DFT results

According to GFN1-xTB (tight binding), hexagonal B6N5P [P-6m2] (pressure: 4 GPa) (remark: doubtful: it relaxed to a cell whose proportions differ from the given one's by over 8%) has a mean atomic volume of 9.3 A^3/atom.

At the DFT-PBE level, S [Pm-3m] shows a DOS within ~0.2 eV of E_F of 0.466 states/eV per atom and a mean Fermi speed of 14.67 10⁵ m/s.

According to DFT-r2SCAN, monoclinic Ga5In3P8 [Pm] has a direction-averaged hole mass m_h (harmonic mean) of 0.265 mₑ.

At the PET-OMat-S+D3(BJ) (machine-learned potential) level, cubic Cd4SeTe3 [P-43m] shows a mean atomic volume of 33.2 A^3/atom.

At the DFT (LDA) level, Ga2NP [P-3m1] shows an E_form of 0.00 eV per atom.

According to MACE-MPA-0 (machine-learned potential), monoclinic CoNi3Si8 [C2/m] ((010) in-plane biaxial strain of +1.5%) has an energy difference ΔE with respect to the unstrained lattice of 4.632 meV per atom and a mean in-plane stress σ_∥ (positive = tensile) of 3.582 GPa.

According to DFT-PBEsol, monoclinic O5Sb2 [P2_1/c] has a mean atomic volume of 11.5 A^3/atom. Experiment gives O5Sb2 (C2/c) a volume of 11.37 Å³/atom (diffraction).

According to MACE-MPA-0 (machine-learned potential), rhombohedral C3Si [R3m] has a mean atomic volume of 8.3 A^3/atom.

According to DFT-PBEsol, RbAuSe [Cmcm] (+2.4% biaxial strain in the (100) plane, other dimensions held) has an electron band mass of 0.40 mₑ.

At the HSEsol level, GeSb2Te4 [R3m] shows a calculated band gap of 0.40 eV.

According to DFT-PBE, hexagonal CMnMoS [P-6m2] has an E_form of -0.16 eV per atom.

According to DFT-PBE, ilmenite (FeO3Ti) (+3% biaxial (0001) strain at constant perpendicular cell length) has a calculated band gap of 0.00 eV.

According to DFT (LDA), orthorhombic NiSi [Pmmn] ((010) in-plane biaxial strain of +1.2%) has a calculated band gap of 0.00 eV. Experiment gives unstrained NiSi (Pnma) a band gap of 0 eV (a metal, no gap).

At the DFT (LDA) level, Ga3AlN2As2 [Cmm2] (-0.5% biaxial strain in the (001) plane) shows a DOS within ~0.2 eV of E_F of 0.142 states/eV per atom.

According to SCAN, trigonal Al2CNTi4 [P-3m1] (remark: doubtful: it includes the strain energy of another functional's geometry) has an E_form of -1.07 eV per atom.

At the PBE0 level, cubic O3SrTi [Pm-3m] shows a calculated band gap of 4.03 eV. Measurements on O3SrTi (Pm-3m) find a band gap of 3.2 eV (powder, photoelectrochemical photocurrent spectrum).